DFT results

Formula, Symmetry, Case, Functional, Remark, Result, experiment
WCrGe2Si2, "Amm2, orthorhombic", -, DFT-PBEsol, doubtful, N(E) within ~0.2 eV of EF 0.183 states/eV per atom, -
Pb5S4Se, I-4m2, -, B3LYP, -, computed smallest direct gap 1.570 eV, -
gallium aluminum antimonide (Ga6AlSb7), "Imm2, orthorhombic", -, DFT-r2SCAN, -, volume per atom 29.0 Å³ per atom, -
cubic magnesium stannide, -, pressure: 1 GPa, DFT-PBEsol, -, volume per atom 25.2 Å³ per atom, Mg2Sn (Fm-3m) at ambient pressure: volume 25.73 Å³/atom (diffraction)
erbium cobalt boride (ErCo3B2), "P6/mmm, hexagonal", -, DFT-PBEsol, -, volume per atom 10.4 Å³ per atom, volume 10.94 Å³/atom (diffraction)
intermetallic W2Co3Ni3, "Pmmm, orthorhombic", -, DFT-r2SCAN, -, N(EF) 1.091 states/eV per atom, -
intermetallic Ni5Hg4Ga, "P4/m, tetragonal", -, PET-OMat-S (machine-learned potential), -, volume per atom 15.1 Å³ per atom, -
ordered Sn0.25Ge0.75Se0.5Te0.5, "C2/m, monoclinic", -, MACE-MPA-0 (machine-learned potential), -, shear modulus (VRH average) 25.90 GPa; aggregate Young's modulus Y (VRH) 66.14 GPa, -